First-principles data

tetragonal CaGe2Al2 (space group P4/nmm) by HSE → near-Fermi-level density of states (DOS, window half-width ≈ 0.2 eV) 0.280 states/eV per atom
tetragonal Ti2GeSi3 (space group P4/nmm) by HSE (remark: doubtful: it includes the strain energy of another functional's geometry) → formation energy from the elements -0.3 eV per atom
tetragonal Ga2CS (space group P-4m2) by r²SCAN → D_calc 4.822 g/cm3
In5As2PSO2 (space group Pmm2) by HSE (remark: doubtful: it includes the strain energy of another functional's geometry) → energy relative to the composition-weighted average of In5As3SO2 and In5P3SO2 in their Pmm2 forms 4.422 meV per atom
tetragonal SnAg4Sb (space group P4mm) by HSE → formation energy from the elements 0.0 eV per atom
Ti4N (space group Cmmm) by HSE12s → near-Fermi-level density of states (DOS, window half-width ≈ 0.2 eV) 0.343 states/eV per atom
orthorhombic CoCu2Ru2 (space group Immm), constrained to the Ru2Rh2Co lattice by DFT-LDA → net magnetic moment μ 0.2 Bohr magnetons per atom
trigonal ZrNaCsF6 (space group P312) by GGA-PBEsol → D_calc 3.207 g/cm3, average nearest-neighbor distance 2.158 Å, a-axis lattice constant 5.915 Å, average distance from the Na site to its 6 nearest neighbors 2.318 Å
cubic TiZr3O8 (space group P-43m), -0.8% biaxial strain parallel to (001) by HSEsol → calculated lowest direct bandgap 5.116 eV
monoclinic Ga2AgCuBr8 (space group C2), at a pressure of 3 GPa by GGA-PBEsol → lowest zone-center optical phonon frequency (negative if imaginary) 32.21 cm^-1, direction-averaged optical dielectric constant 4.585, zero-frequency electronic refractive index (directional average) 2.141
tetragonal RhZrHf2 (space group P4/mmm) by PET-MAD-S 1.6 (machine-learned potential) → cell volume per atom 20 A^3/atom
Ti6C (space group Cmmm) by HSE → formation energy from the elements -0.3 eV per atom
rhombohedral Ga4B3As7 (space group R3m) by r²SCAN → cell volume per atom 19 A^3/atom
cubic Zn2ZrY (space group Fm-3m) by GGA-PBEsol → K_0 87 GPa
CaZnSn (space group P63mc) by r²SCAN (remark: without LO-TO splitting) → highest-frequency Γ mode without LO–TO splitting 224 cm^-1
trigonal MoWS3Se (space group P3m1), at a pressure of 1 GPa by GFN1-xTB (tight binding) (remark: doubtful: it relaxed to a cell whose proportions differ from the given one's by over 8%) → cell volume per atom 17 A^3/atom
LiHg2TlSe2O2 (space group C2) by MACE-MPA-0 (machine-learned potential) → formation energy from the elements -0.6 eV per atom
VWO5 (space group P4/n) by r2SCAN+D3(BJ) → cell volume per atom 13 A^3/atom
CsLaTe2O8 (space group P-3m1) by GGA-PBEsol (remark: without LO-TO splitting) → highest-frequency Γ mode without LO–TO splitting 849 cm^-1
tetragonal ZnPt2Hf (space group P4/mmm) by HSE (remark: doubtful) → mean Fermi velocity ⟨v_F⟩ 7.368 10⁵ m/s
rhombohedral Al2Se3 (space group R-3c) by HSE → cell volume per atom 20 A^3/atom; vs experiment: Al2Se3 (Cc): volume 24.63 Å³/atom (diffraction)
Fe3InSn2 (space group P6/mmm) by r²SCAN (remark: not the ground state) → net magnetic moment μ 1.1 Bohr magnetons per atom
hexagonal AuCaGe (space group P-6m2), constrained to the BaAuGe lattice by GGA-PBEsol → average nearest-neighbor distance 2.874 Å, average distance from the Ca site to its 12 nearest neighbors 3.514 Å
monoclinic PbCdSr2Te4 (space group P2/m) by r²SCAN → static dielectric constant ε_0 33